Simulation summary

Formula & Symmetry & System & Theory & Remark & IP [eV] & measured \\
\hline
Hf$_2$Zr$_2$Te$_3$Se$_3$S$_2$ & - & sheet & PBE & - & 5.13 & - \\
orthorhombic GeS & #62 & sheet, number of layers: 1 & HSE06@PBE & - & 5.47 & GeS (orthorhombic layered, Pnma): ionisation energy = 5.74 eV (XPS) \\
In$_2$PSb(11$\bar{2}$0) & #160 & 8.9-Å-thick slab & PBE & - & 4.85 & - \\
Hg2SeTe & R3m & (11-20) surface, 9.0 Å film & PBE+D3 & - & 5.01 & - \\
ZrTiO$_4$(010) & #18 & 12.8-Å-thick slab & optB88-vdW & - & 6.89 & - \\
AgBiO$_2$(010) & #12 & 7.1-Å-thick slab & PBEsol & - & 4.94 & - \\
InN & - & (10-10) film, approximately 12 Å thick, with Ga on the outermost In sites & HSE06@PBE & - & 6.11 & - \\
CdZnTe$_2$(11$\bar{2}$0) & #156 & 6.7-Å-thick slab & PBE & - & 5.48 & - \\
InGaO$_3$(0001) & #148 & 4.7-Å-thick slab & PBEsol & - & 5.34 & - \\
Li$_2$SiO$_3$(110) & #36 & 13.7-Å-thick slab & LDA & - & 7.11 & - \\
SnGeSi(100) & #46 & hydrogen-terminated film, 8.2 Å thick & PBE & - & 4.52 & - \\
InGaP$_2$(11$\bar{2}$0) & #156 & 6.0-Å-thick slab & PBEsol & - & 5.55 & - \\
wurtzite GaP(10$\bar{1}$0) & - & 10.1-Å-thick slab & PBE+D3(BJ) & - & 5.29 & GaP (F-43m): ionisation energy = 5.86 eV \\
B1 MgTe(001) & - & 17.9-Å-thick slab & PBE & - & 4.94 & - \\
cerussite (PbCO$_3$) & #62 & (010) facet, 10.5-Å-thick slab & PBE & - & 6.74 & - \\
WSSe & #160 & sheet, number of layers: 1 & rVV10 & doubtful & 5.16 & - \\
K2PtC2 & - & (11-20) film, about 10 Å thick (on the ordered crystal's own axes), with Na for the outermost K & HSE06@PBE & - & 3.84 & - \\
BaAl$_2$Si$_2$(010) & #62 & 8.5-Å-thick slab & revPBE & - & 3.26 & - \\
Al$_3$P$_2$As(010) & #44 & 17.6-Å-thick slab & TPSS & - & 5.55 & - \\
MgZnSSe & P3m1 & (11-20) surface, 8.1 Å film & LDA & - & 6.37 & - \\
wurtzite SiGe(11$\bar{2}$0) & - & hydrogen-terminated film, 7.9 Å thick & LDA & - & 4.85 & - \\
MgZn2O3 & Imm2 & (010) surface, 19.6 Å film & PBE & - & 6.12 & - \\
ScInO$_3$(11$\bar{2}$0) & #161 & 5.4-Å-thick slab & vdW-DF-cx & - & 5.90 & - \\
BiSbSTe$_2$ & - & sheet & PBEsol & - & 5.15 & - \\
Si$_2$GeSn(11$\bar{2}$0) & #160 & hydrogen-terminated film, 4.1 Å thick & PBE+D3 & - & 5.04 & - \\
InAl2PAs2 & I-4m2 & (100) surface, 8.1 Å film & HSE06@PBE & - & 5.56 & - \\
MgAu2SiS4 & Pmn21 & sheet, 1 layer & HSE06@PBE & doubtful: the step to a band edge, which was taken from another method's bands, may not hold here & 5.80 & - \\
alpha-quartz GeO$_2$(0001) & - & 7.6-Å-thick slab & PBE0@PBE & - & 10.02 & - \\
ZnTe & F-43m & (110) surface, 8.7 Å film & PBE & - & 5.23 & ionisation energy = 5.75 eV ((110) face) \\
wurtzite InSb(10$\bar{1}$0) & - & 11.9-Å-thick slab & PBEsol & - & 4.55 & InSb (F-43m): ionisation energy = 4.77 eV (photothreshold) \\
HfSnO$_4$(100) & #65 & 13.4-Å-thick slab & LAK & - & 7.77 & - \\
scrutinyite-type SnO$_2$(001) & - & 13.1-Å-thick slab & HSE06@PBE & - & 8.56 & SnO2 (P42/mnm): ionisation energy = 7.9 eV \\